Compound & Space group & Case & Method & Remark & Result & experiment \\
\hline
tetragonal CuRbGeS3 & P4cc & temperature: 300 & r²SCAN & - & share of the heat-carrying phonons' scattering that is by four-phonon collisions at 300 K by the Boltzmann equation in r2SCAN 15.8 %; free path beyond which half of the heat is carried at 300 K by the Boltzmann equation in r2SCAN 4.9 nm & - \\
orthorhombic Ti4ScN5 & Immm & - & r2SCAN with the coupling to phonons & - & Sommerfeld coefficient γ in r2SCAN, with any correction for spin-orbit coupling 14.64 mJ/(mol K²) & - \\
Cs2NiSe16 & P-4b2 & temperature: 300 & r2SCAN+rVV10 & - & lattice thermal conductivity in its best direction at 300 K by the Boltzmann equation in r2SCAN 0.32 W/(m K); mean lattice thermal conductivity with one isotope of each element at 300 K by the Boltzmann equation in r2SCAN 0.29 W/(m K); share of the heat-carrying phonons' scattering that is by four-phonon collisions at 300 K by the Boltzmann equation in r2SCAN 15.3 %; free path beyond which half of the heat is carried at 300 K by the Boltzmann equation in r2SCAN 7.6 nm; lattice thermal conductivity along a at 300 K by the Boltzmann equation in r2SCAN 0.32 W/(m K); lattice thermal conductivity along b at 300 K by the Boltzmann equation in r2SCAN 0.32 W/(m K) & - \\
monoclinic MoZnO4 & P2/c & - & r2SCANh & - & theoretical band gap 3.40 eV & optical gap 3.17 eV (at an unstated temperature, by optical absorption, on a powder of microcrystals) \\
ilmenite-type ZnGeO3 & - & - & HSE & - & energy of formation -1.64 eV/atom & - \\
orthorhombic MoRbSbO6 & Ima2 & - & r²SCAN & - & volume 15.3 Å³/atom & - \\
hexagonal Zn3Mn & P63/mmc & (10-10) facet & r²SCAN & - & surface energy 1.04 J/m2 & - \\
tetragonal TiSiTe & P4/nmm & (001) facet & r2SCAN+rVV10 & - & work function 4.95 eV & - \\
cubic AlN & Fm-3m & temperature: 300, grain: 20 & r²SCAN & - & lattice thermal conductivity along c at 300 K by the Boltzmann equation in r2SCAN 75.30 W/(m K) & AlN (P63mc): thermal conductivity 170 W/(m K) (packaging ceramic) \\
tetragonal NbZrN & P4/mmm & - & r²SCAN & - & volume 14.2 Å³/atom & - \\
AgGaTe2 & Pna21 & temperature: 900, bands: hse06, carriers: electrons, doping: 19 & strained cells' levels (r2SCAN, without spin-orbit coupling) & - & electrons' deformation potential 6.3 eV & - \\
triclinic Ta2Zr3Hf2ZnO16 & P1 & - & HSE & - & theoretical band gap 5.00 eV & - \\
trigonal W2InKO8 & P-3m1 & - & r²SCAN & - & energy of formation -2.24 eV/atom & - \\
monoclinic GaLa2Ge2 & C2/m & - & r²SCAN & - & bulk modulus 66 GPa & - \\
cubic AlVFe2 & Fm-3m & - & r²SCAN & - & energy of formation -0.26 eV/atom & - \\
trigonal ZnGeTeO6 & P312 & - & r²SCAN & - & shear modulus 67 GPa; Young's modulus 175 GPa & - \\
YNiCu4 & P-6m2 & - & r²SCAN & - & shear modulus 55 GPa; Young's modulus 144 GPa & - \\
monoclinic Co3HoO6 & C2/m & temperature: 300 & HSE & - & lattice thermal conductivity in its best direction at 300 K by the Boltzmann equation in HSE06 45.66 W/(m K); mean lattice thermal conductivity with one isotope of each element at 300 K by the Boltzmann equation in HSE06 31.98 W/(m K); share of the heat-carrying phonons' scattering that is by four-phonon collisions at 300 K by the Boltzmann equation in HSE06 3.3 %; free path beyond which half of the heat is carried at 300 K by the Boltzmann equation in HSE06 36.2 nm; lattice thermal conductivity along a at 300 K by the Boltzmann equation in HSE06 45.65 W/(m K); lattice thermal conductivity along b at 300 K by the Boltzmann equation in HSE06 36.64 W/(m K) & - \\
DyRe2 & P63/mmc & - & r²SCAN & 4f moments left out & net moment 0.00 μB/atom & - \\
KAuS & Cmcm & - & r2SCAN+rVV10 & - & theoretical band gap 1.31 eV & - \\
Cs4GaAlBi4 & Pnma & - & DD-r2SCANH with spin-orbit coupling & - & excess of the least direct gap over the band gap by DD-r2SCANH 0.00 eV & - \\
B2BiAs & P-4m2 & - & r2SCAN+rVV10 & - & net moment 0.00 μB/atom & - \\
cubic Co17P8 & Fm-3m & (100) facet & r²SCAN & - & work function 5.15 eV & - \\
Cs3Ag & Cmcm & - & r²SCAN & - & density 2.45 g/cm³; energy above competing phases 36 meV/atom; cohesive energy 1.19 eV/atom; states at Fermi level 0.67 per eV per atom & - \\
cubic Nb4ZnS8 & F-43m & - & r2SCAN+rVV10 & - & net moment 0.00 μB/atom & - \\
tetragonal Fe6MnV & P4/mmm & - & r²SCAN & - & net moment 2.04 μB/atom & - \\
triclinic Ca3As2O6 & P-1 & - & Boltzmann equation in r2SCAN & - & share of the lattice thermal conductivity that is tunnelling between modes at 300 K by the Boltzmann equation in r2SCAN 26.54 %; ratio of the best direction's lattice thermal conductivity to the worst's at 300 K by the Boltzmann equation in r2SCAN 1.50; lattice thermal conductivity in its worst direction at 300 K by the Boltzmann equation in r2SCAN 1.49 W/(m K); mean width of the phonons, as a share of their frequency, in r2SCAN at 300 K 3.1 %; mean lattice thermal conductivity at 300 K by the Boltzmann equation in r2SCAN 1.91 W/(m K) & - \\
tetragonal HfBiLa2O4 & P4/mmm & - & r²SCAN & - & width of the clear window above the lowest plasmon 0.97 eV; width of the hyperbolic range of photon energy 1.53 eV; chroma C* 13; lightness L* 42; redness a* 3; yellowness b* -12 & - \\
tetragonal Hf2O & P42/mnm & - & r²SCAN & - & density 13.39 g/cm³; cohesive energy 6.98 eV/atom; states at Fermi level 0.374 per eV per atom & - \\
rhombohedral ZnSi2C2 & R3m & - & r²SCAN & - & net moment 0.00 μB/atom & - \\
trigonal Ta2Ni12Mg7Li6O27 & P-3m1 & temperature: 300 & Boltzmann equation in r2SCAN+U & without scattering by spins & mean lattice thermal conductivity in r2SCAN+U at 300 K 7.00 W/(m K); lattice thermal conductivity in its worst direction at 300 K by the Boltzmann equation in r2SCAN+U 6.29 W/(m K); ratio of the best direction's lattice thermal conductivity to the worst's at 300 K by the Boltzmann equation in r2SCAN+U 1.34 & - \\
monoclinic In2ZnSeS3 & P2/m & - & r2SCAN+rVV10 & - & shear modulus 21 GPa; Young's modulus 54 GPa & - \\